DFT results

At the HSE level, wurtzite GaN with Mg on 8.33% of the cation sites and Hf on 8.33% of the cation sites (stress-free, one quasi-random Ga40Mg4Hf4N48 cell) (remark: not checked against measurements) shows a lattice parameter a of 3.237 Å and a c-axis lattice parameter of 5.194 Å.
At the r²SCAN level, Y-doped layered hexagonal Al₀.₇₅Sc₀.₂₅N (8.33% of cation sites, layers held flat) (lattice-matched in plane to wurtzite (0001), biaxially strained by +1%, one SQS supercell (Al₃₂Sc₁₂Y₄N₄₈)) (remark: not checked against measurements) shows a lattice parameter a of 3.320 Å and a c-axis lattice parameter of 4.534 Å.
At the DFT-LDA level, Si-substituted rutile TiO₂ (1 Si_Ti per 8-f.u. cell) (film orientation (110), coherent with SnO₂ substrate, space group P1, ideal rutile basis with a ≤ b) (remark: not checked against measurements; for one orientation of the dopants) shows a lattice parameter a of 4.545 Å, a unit cell parameter b of 4.583 Å, a c-axis lattice constant of 3.192 Å, a Vf.u. of 33.07 Å3 and a max. cell-angle deviation from 90° of 4.0 °.
At the r²SCAN level, ZrO₂ in the polar orthorhombic Pca2_1 phase ((001) thin film under +1% biaxial strain) (remark: not checked against measurements) shows a lattice parameter a of 5.339 Å, a b-axis lattice parameter of 5.123 Å and a c-axis lattice parameter of 5.068 Å.
At the r²SCAN+rVV10 level, Hf₀.₅Zr₀.₅O₂ in the polar orthorhombic phase (space group Pca2_1, No. 29) with uncompensated V_O on 3.12% of O sites ((001) thin film under 0% biaxial strain, one quasirandom Hf₁₆Zr₁₆O₆₂ supercell) (remark: not checked against measurements) shows a lattice parameter a of 5.247 Å, a b-axis lattice parameter of 5.041 Å and a c-axis lattice parameter of 5.044 Å.
According to DFT-LDA, wz-AlN:Sc (41.7 at.% of cations) with Sc in unbroken [0001] columns (no external stress, supercell composition Al₂₈Sc₂₀N₄₈) has a lattice parameter a of 3.297 Å and a c-axis lattice parameter of 4.851 Å.
At the r²SCAN+rVV10 level, Ca and Ti co-doped wurtzite AlN (8.33% and 8.33% of cation sites, respectively) ((0001) thin film under +2% biaxial strain, one quasirandom Al₄₀Ca₄Ti₄N₄₈ supercell) (remark: not checked against measurements) shows a lattice parameter a of 3.244 Å and a c-axis lattice parameter of 4.936 Å.
At the GGA-PBEsol level, A15 Mo₃Ge [Pm-3n, No. 223] shows a lattice parameter a of 4.9077 Å. Measurements on Mo3Ge (Pm-3n) find a = 4.933 Å (A15).
According to DFT-LDA, wurtzite Ga0.75Sc0.25N with La on 16.7% of the cation sites (stress-free, one quasi-random Ga28Sc12La8N48 cell) (remark: not checked against measurements) has a lattice parameter a of 3.379 Å and a c-axis lattice parameter of 5.259 Å.
According to r²SCAN, Li₈Pb₃ [R-3m, No. 166] has an a_hex of 4.741 Å and a cell dimension c referred to hexagonal axes of 32.046 Å.
At the HSE level, La-doped wurtzite Al₀.₆₇Sc₀.₃₃N with La on 2.08% of cation sites (unstressed, disorder represented by a single Al₃₁Sc₁₆LaN₄₈ quasirandom cell) (remark: not checked against measurements) shows a lattice parameter a of 3.280 Å and a c-axis lattice parameter of 5.014 Å.
At the r²SCAN level, polar orthorhombic (Pca21) ZrO₂ with Mg on 3.12% of the cation sites and Ta on 6.25% of the cation sites (unstressed, disorder represented by a single Zr₂₉Ta₂MgO₆₄ quasirandom cell) (remark: not checked against measurements) shows a lattice parameter a of 5.277 Å, a b-axis lattice parameter of 5.055 Å and a c-axis lattice parameter of 5.086 Å.
At the GGA-PBEsol level, a B1-MgO/B1-BeO (001) superlattice (2 and 1 cation planes in turn, stress-free, space group Cc, pseudocubic axes a ≤ b) (remark: not checked against measurements; the rock-salt cell is probably only metastable; functionals give different forms of the rock-salt cell; functionals give different space groups) shows a lattice parameter a of 4.178 Å, a unit cell parameter b of 4.227 Å, a c-axis lattice constant of 4.126 Å, a Vf.u. of 18.21 Å3 and a max. cell-angle deviation from 90° of 0.8 °.
According to r²SCAN, HfNi2Si2 [I4/mmm] has a lattice parameter a of 3.723 Å and a c-axis lattice parameter of 9.627 Å.
According to r²SCAN+rVV10, Mg and Nb co-doped wurtzite GaN (4.17% and 2.08% of cation sites, respectively) (unstressed, disorder represented by a single Ga₄₅Mg₂NbN₄₈ quasirandom cell) (remark: not checked against measurements) has a lattice parameter a of 3.191 Å and a c-axis lattice parameter of 5.183 Å.
At the DFT-LDA level, the zinc blende phase of GaN with 4.17% of the cations and 4.17% of the N atoms removed to form compensating vacancies (no external stress, supercell composition Ga₄₆N₄₆) shows a lattice parameter a of 4.470 Å.
According to GGA-PBEsol, ZnO in the NaCl (B1) structure containing 25% strontium on the metal sites (unstressed, disorder represented by a single Zn₃₆Sr₁₂O₄₈ quasirandom cell) (remark: not checked against measurements) has a lattice parameter a of 4.548 Å.
At the r²SCAN level, layered h-AlN (constrained flat) with 6.25 cat.% Be and charge-compensating nitrogen vacancies (2.08% of N sites) (unstressed, disorder represented by a single Al₄₅Be₃N₄₇ quasirandom cell) (remark: not checked against measurements) shows a lattice parameter a of 3.280 Å and a c-axis lattice parameter of 4.143 Å.
According to RPBE, L21 Ni₂NbAl (remark: the lattice has imaginary phonons at 295 K in one or more functionals) has a lattice parameter a of 6.0362 Å. Experimentally, it has a = 5.974 Å (Cu2MnAl type).
According to RPBE, L12 ZrIr₃ has a lattice parameter a of 3.9955 Å. In the lab, ZrIr3 (Pm-3m) shows a = 3.943 Å (diffraction).
At the r²SCAN+rVV10 level, Ti-site co-substituted CaTiO₃ perovskite (1 Sc + 1 Nb, 8-f.u. cell) (zero-stress geometry in P1, lowest-energy atomic arrangement found, axes chosen so that apc ≤ bpc ≤ cpc) (remark: not checked against measurements) shows a lattice parameter a of 3.831 Å, a unit cell parameter b of 3.843 Å, a c-axis lattice constant of 3.850 Å, a Vf.u. of 56.67 Å3, an average inter-octahedral bond angle at the shared anions of 152.4 ° and a max. cell-angle deviation from 90° of 1.2 °.
At the r²SCAN level, scandium-doped HfO₂ in the polar Pca2_1 phase, Sc on 6.25% of cation sites with compensating V_O on 1.56% of O sites ((111) thin film under +3% biaxial strain, one quasirandom Hf₃₀Sc₂O₆₃ supercell) (remark: not checked against measurements) shows a lattice parameter a of 5.315 Å, a b-axis lattice parameter of 5.094 Å and a c-axis lattice parameter of 5.116 Å.
At the GGA-PBEsol level, CuAu₃ [Pm-3m, No. 221] shows a lattice parameter a of 3.974 Å. As measured, it has a = 3.98 Å (diffraction).
According to r²SCAN+rVV10, Al₀.₇₅Sc₀.₂₅N in the NaCl (B1) structure containing 8.33% yttrium on the metal sites (unstressed, disorder represented by a single Al₃₂Sc₁₂Y₄N₄₈ quasirandom cell) (remark: not checked against measurements) has a lattice parameter a of 4.259 Å.
At the r²SCAN level, Mg-doped layered hexagonal ZnO (33.3% of cation sites, layers held flat) (lattice-matched in plane to wurtzite (0001), biaxially strained by -1%, one SQS supercell (Zn₃₂Mg₁₆O₄₈)) (remark: not checked against measurements) shows a lattice parameter a of 3.215 Å and a c-axis lattice parameter of 4.813 Å.
At the r²SCAN+rVV10 level, rs-Al₀.₇₅Sc₀.₂₅N doped with 8.33 cation% Zn and 8.33 anion% O (unstressed, disorder represented by a single Al₃₂Sc₁₂Zn₄N₄₄O₄ quasirandom cell) (remark: not checked against measurements) shows a lattice parameter a of 4.189 Å.
According to GGA-PBEsol, strontium-doped ZrO₂ in the polar Pca2_1 phase, Sr on 3.12% of cation sites with compensating V_O on 1.56% of O sites ((111) thin film under +2% biaxial strain, one quasirandom Zr₃₁SrO₆₃ supercell) (remark: not checked against measurements) has a lattice parameter a of 5.310 Å, a b-axis lattice parameter of 5.097 Å and a c-axis lattice parameter of 5.125 Å.
At the r²SCAN level, layered hexagonal GaN co-doped with 12.5 cat% Mg and 12.5 cat% Hf, held flat (unstressed, disorder represented by a single Ga₃₆Mg₆Hf₆N₄₈ quasirandom cell) (remark: not checked against measurements) shows a lattice parameter a of 3.394 Å and a c-axis lattice parameter of 4.650 Å.
At the GGA-PBEsol level, polar orthorhombic (Pca21) ZrO2 with Ce on 6.25% of the cation sites, with the dopants filling adjacent cation planes in turn, normal to the polar phase's b axis (stress-free, Zr30Ce2O64 cell) shows a lattice parameter a of 5.274 Å, a b-axis lattice parameter of 5.077 Å and a c-axis lattice parameter of 5.096 Å.
According to GGA-PBEsol, zinc blende AlN doped with 8.33% Cr on the cation sites (unstressed, disorder represented by a single Al₄₄Cr₄N₄₈ quasirandom cell) (remark: not checked against measurements) has a lattice parameter a of 4.384 Å.
At the r²SCAN level, TaPd₂ [Immm, No. 71] (axes labelled in order of increasing length, a to c) shows a lattice parameter a of 2.881 Å, a unit-cell parameter b of 3.833 Å and a c-axis lattice parameter of 8.448 Å. When it is measured, a = 2.896, b = 3.79, c = 8.397 Å (diffraction, on the paper's own axes).
According to GGA-PBEsol, wurtzite ZnO with Cd on 50% of the cation sites (stress-free, one quasi-random Zn24Cd24O48 cell) (remark: not checked against measurements) has a lattice parameter a of 3.415 Å and a c-axis lattice parameter of 5.439 Å.